TlFeF₄ (P2₁/m) / r2SCAN+U / bulk modulus K: 40 GPa
GaGe₂Si₄As (Pmm2) / r²SCAN / bulk modulus K: 82 GPa
VMnCo4Ge2 (Amm2) / r²SCAN / bulk modulus K: 201 GPa
NaCuO₂ (Pmmn) / r2SCAN+U / bulk modulus K: 74 GPa
LiMnO4 (Cmcm) / r²SCAN / bulk modulus K: 32 GPa
V5S8 (C2/m) / r²SCAN / bulk modulus K: 71 GPa
CsAu₂In₃ (R3̄m) / r²SCAN / bulk modulus K: 31 GPa
CuSe (P3̄m1) / r²SCAN / bulk modulus K: 74 GPa
Bi₆PoTe₂ (P3̄m1) / r2SCAN+D4 / bulk modulus K: 36 GPa
ZnGe₂Cl₆ (P3̄1m) / r²SCAN / bulk modulus K: 14 GPa
W₄IrC₃ (P6̄m2) / r²SCAN / bulk modulus K: 380 GPa
RaAu₂SnS₄ (I222) / r²SCAN / bulk modulus K: 30 GPa
Zr₃Nb₃C (Fd3̄m) / r²SCAN / bulk modulus K: 147 GPa
YMnFeO5 (Pbam) / r2SCAN+U / bulk modulus K: 183 GPa
Bi₂NiMnO₆ (C2/c) / r2SCAN+U / bulk modulus K: 136 GPa
Mg₃Rh₄Al (Im3̄m) / PBEsol / bulk modulus K: 150 GPa
MoGeSi (P4/nmm) / r²SCAN / bulk modulus K: 194 GPa
YTcRu (Ima2) / r²SCAN / bulk modulus K: 143 GPa
Mg₃W₃Si₄O₁₀S₆F₂ (P1̄) / r2SCAN+rVV10 / bulk modulus K: 70 GPa
Cs₂CdSiO₄ (Pca2₁) / r2SCAN+rVV10 / bulk modulus K: 63 GPa
KNaCuAsS₄ (I4̄) / r2SCAN+rVV10 / bulk modulus K: 38 GPa
Li₄ScZn₁₂Al₁₂ (I4̄3m) / r²SCAN / bulk modulus K: 77 GPa
Au₃MoTe₃ (Pm) / PBEsol / bulk modulus K: 71 GPa
TlPaO₃ (Pm3̄m) / r²SCAN / bulk modulus K: 147 GPa
GeAs₂ (Pnma) / r2SCAN+rVV10 / bulk modulus K: 28 GPa
NiPd2GaTe2 (P63/mmc) / r²SCAN / bulk modulus K: 39 GPa
MgRh₃Zn₂ (P3̄m1) / PBEsol / bulk modulus K: 173 GPa
Ti₂AlC (P4/nmm) / r²SCAN / bulk modulus K: 150 GPa [observed: Ti2AlC (P63/mmc): bulk modulus = 144 GPa (polycrystal, ultrasonic speeds of sound)]
Cu₂MgTiO₄ (P2/m) / r2SCAN+U / bulk modulus K: 148 GPa
Ag₄CdP₁₂ (Pbcn) / r²SCAN / bulk modulus K: 69 GPa
Th₂SnN₂ (I4/mmm) / r2SCAN+rVV10 / bulk modulus K: 62 GPa
Zn₂GeAs₂I₂ (P4̄m2) / r2SCAN+rVV10 / bulk modulus K: 29 GPa